LN-type zinc tin trioxide, uniaxially strained by +1.5% along [0001]
functional: PBEsol
remark: doubtful
one-third of the trace of the high-frequency dielectric tensor: 4.980
direction-averaged n(0): 2.232

ordered Ge₀.₃Si₀.₇ (Imm2, orthorhombic)
functional: PET-MAD-S 1.6 (machine-learned potential)
isotropic shear modulus μ (Hill approximation): 51.13 GPa
VRH Young's modulus: 126.9 GPa
Voigt-Reuss-Hill Poisson ratio ν_VRH: 0.241
empirical Vickers hardness estimate: 7.721 GPa
longitudinal acoustic velocity (polycrystalline average): 6.745 km/s
aggregate shear-wave velocity V_S: 3.940 km/s

ordered Sc₀.₅Ga₀.₅N (C2/m, monoclinic)
functional: DD-r²SCANH
calculated band-gap energy: 2.3 eV

SrAlAuS₃ (Cmcm, orthorhombic)
functional: HSE06
remark: without LO-TO splitting
highest-frequency Γ mode without LO–TO splitting: 407 cm⁻¹

CuAg₃ (Pm3̄m, cubic)
functional: WC
lowest zone-center optical phonon frequency (negative if imaginary): 122.9 cm⁻¹

KBe4As3 (P4/mmm)
functional: HSE06
calculated band-gap energy: 1.0 eV

TiTaRuAl (Pmmm, orthorhombic)
functional: LDA
remark: doubtful: it relaxed to a cell whose proportions differ from the given one's by over 8%
electronic density of states near the Fermi level (within about 0.2 eV): 0.838 states/eV per atom
average electron speed at the Fermi level: 4.163 10⁵ m/s

CoNi2 (I4/mmm)
functional: mBEEF
calculated band-gap energy: 0.0 eV

cubic boron monoarsenide
functional: PET-MAD-S 1.6 (machine-learned potential)
cell volume per atom: 14 Å³ per atom
experimental value: volume = 13.63 Å³/atom (diffraction)

Sc₃AgAl₂ (P4/mmm, tetragonal)
functional: r2SCAN
lowest zone-center optical phonon frequency (negative if imaginary): 93.25 cm⁻¹

Ba₂AgAs (R3m, rhombohedral)
functional: HSE06
calculated minimum direct band gap: 1.337 eV

LaHfTaO6 (P42nm)
functional: TM
remark: doubtful: it includes the strain energy of another functional's geometry
formation energy from the elements: -3.3 eV atom⁻¹

Sr₄GeTeI₂ (P2/m, monoclinic)
functional: PBEsol
cell volume per atom: 37 Å³ per atom

Ir5Pt (Cmmm), +2% biaxial strain in the (001) plane
functional: HSE06
electronic density of states near the Fermi level (within about 0.2 eV): 0.831 states/eV per atom
strain energy E_s: 20.91 meV/atom
half-trace of the in-plane stress tensor (compression negative): 11.30 GPa

Li₂YSbTe₂Se₂ (P2/m, monoclinic)
functional: LDA
cell volume per atom: 24 Å³ per atom

Mg₂NiCu (P4/mmm, tetragonal)
functional: PBEsol
electronic density of states near the Fermi level (within about 0.2 eV): 0.462 states/eV per atom
average electron speed at the Fermi level: 6.296 10⁵ m/s
isotropic shear modulus μ (Hill approximation): 36.13 GPa
VRH Young's modulus: 95.11 GPa
C11: 104.2 GPa
C12: 77.22 GPa